* Ti₂TaAlIr₄Ru₈ [Fmm2]: r²SCAN DOS within ~0.4 eV of E_F 1.009 states/eV per atom
* MoF₆ [R3̄]: r2SCAN+D3(BJ) V/N 13.9 Å3/atom [experiment: MoF6 (Pnma): volume 14.84 Å³/atom (diffraction)]
* Co2Ag [I4/mmm]: vdW-DF-cx ΔE_f 0.29 eV atom⁻¹
* AuAg₆ [R3̄m]: GGA-PBEsol DOS within ~0.2 eV of E_F 0.275 states/eV per atom
* CaYAu₂Sn₂ [P3̄m1]: PET-MAD-S 1.6 (machine-learned potential) (remark: without LO-TO splitting) maximum zone-center phonon frequency (no LO-TO splitting) 188 cm-1
* MgSbF₅ [Immm]: DFT-LDA theoretical minimum vertical band gap 3.040 eV
* AgNCO [Cmcm]: r2SCAN+rVV10 a-axis lattice constant 3.564 Å, b 10.99 Å, unit cell dimension c 5.843 Å, density 4.352 g/cm^3, mean NN distance 1.435 Å [experiment: a = 3.88, b = 10.752, c = 5.804 Å (crystal structure redetermination, on the paper's own axes), density 4.107 g/cm³ (orthorhombic, single crystal, X-ray density, X-ray diffraction)]
* BiTlSeTe [P6̄m2]: GGA-PBEsol incompressibility 38 GPa